When ordered Ge0.5Si0.5C [P-6m2, #187] (uniaxially strained by +1.5% along [1-100]) is calculated with HSE06+D3(BJ), the calculated electronic band gap is 2.24 eV. When Li2GeSe3 [Imm2] is calculated with DFT (PBEsol), the calculated electronic band gap is 0.58 eV. When TaTiSi4 [F222, #22] is calculated with HSE06 hybrid DFT, the calculated electronic band gap is 0.00 eV. We ran r2SCAN meta-GGA on K2PCl5 [I4mm, #107] and found that its calculated electronic band gap is 3.18 eV. When Na2BaSrSb2 [P-4m2] is calculated with DD-r²SCANH, the calculated electronic band gap is 2.33 eV. When ZrCu2SiGe [Cmcm, #63] is calculated with DFT-LDA, the calculated electronic band gap is 0.00 eV. When RbRhO2 [R-3m] is calculated with B1WC, the calculated electronic band gap is 2.86 eV. When Cu3Ge [Pm-3m, #221] is calculated with DFT (PBEsol), the calculated electronic band gap is 0.00 eV. We ran DFT (PBEsol) on RbIrSe2 [R-3m] (on the lattice of KIrSe2) and found that its calculated electronic band gap is 0.89 eV. We ran DD-r²SCANH+SOC on Ag2AlBO4 [I-4, #82] and found that its calculated electronic band gap is 3.43 eV. When BaAg2GeSSe3 [P1, #1] (uniaxially strained by -1% along [100]) is calculated with HSE06 hybrid DFT, the calculated electronic band gap is 1.21 eV. We ran HSE06 hybrid DFT on Sn2Cd2SSe3 [R3m, #160] and found that its calculated electronic band gap is 0.33 eV. When MgAg2SnTe4 [I-4, #82] is calculated with PBE0, the calculated electronic band gap is 1.72 eV. When GeSi2 [P-3m1] (-3% biaxial strain in the (0001) plane) is calculated with r2SCAN meta-GGA, the calculated electronic band gap is 0.43 eV. When Hf2Ta2CN3 [Cmmm, #65] (same cell size and shape as Hf2Zr2CN3) is calculated with HSE06 hybrid DFT, the calculated electronic band gap is 0.00 eV. When Sc4In2GaN7 [R3m, #160] is calculated with HSE06 hybrid DFT, the calculated electronic band gap is 2.10 eV. When Heusler TaNi2Ga is calculated with r²SCAN+SOC, the calculated electronic band gap is 0.00 eV. When Hf2ZrMoN4 [Pmmm] is calculated with r²SCAN+D3(BJ), the calculated electronic band gap is 0.00 eV. We ran r2SCAN meta-GGA on WAg2Ni [Pmmm, #47] and found that its calculated electronic band gap is 0.00 eV. We ran r2SCAN meta-GGA on In5Ga2N5As2 [R3m, #160] (pressurized to 3 GPa) and found that its calculated electronic band gap is 0.00 eV. When Li3Cl2At [Imm2, #44] is calculated with HSE06 hybrid DFT, the calculated electronic band gap is 4.17 eV. We ran HSE06 hybrid DFT on Al2BAs3 [I-4m2, #119] (+1.5% (001) biaxial strain) and found that its calculated electronic band gap is 1.55 eV. We ran HSE06 hybrid DFT on LiFeBr4 [I-4, #82] (same cell size and shape as LiFeCl4) (remark: doubtful: it relaxed to a cell whose proportions differ from the given one's by over 8%) and found that its calculated electronic band gap is 2.88 eV. When PbSbO2I (alloy, I4/mmm) is measured, the band gap is 2.48 eV (UV/Vis diffuse reflectance). We ran DD-r²SCANH on PbSbO2I [Cmcm, #63] and found that its calculated electronic band gap is 2.98 eV. We ran PBE0 on ordered Mg0.8Zn0.2S [I-4m2, #119] and found that its calculated electronic band gap is 4.83 eV. When ordered Mg0.5Zn0.5S [I-42d, #122] (uniaxially strained by +2% along [110]) is calculated with r2SCAN meta-GGA, the calculated electronic band gap is 3.31 eV. When Ag2Zn [I4/mmm] (-1.2% biaxial strain in the (100) plane) is calculated with HSE06 hybrid DFT, the calculated electronic band gap is 0.00 eV. We ran evGW0@PBEsol on Ag2HgSiS3Se [Cm] and found that its calculated electronic band gap is 1.11 eV. We ran PBEsol+D3(BJ) on Mg2Hg3Se3Te2 [R3m, #160] (-3% (0001) biaxial strain) and found that its calculated electronic band gap is 0.00 eV. When AlInSbBi [Pmm2, #25] (-1.6% (010) biaxial strain) is calculated with HSE06 hybrid DFT, the calculated electronic band gap is 0.24 eV. When Cd3Zn2Se2Te3 [Imm2, #44] (under biaxial strain of +2% in the (010) plane, other dimensions fixed) is calculated with HSE06 hybrid DFT, the calculated electronic band gap is 1.32 eV. We ran DFT (PBEsol) on Pt4Al3Sn5 [P-43m, #215] and found that its calculated electronic band gap is 0.00 eV.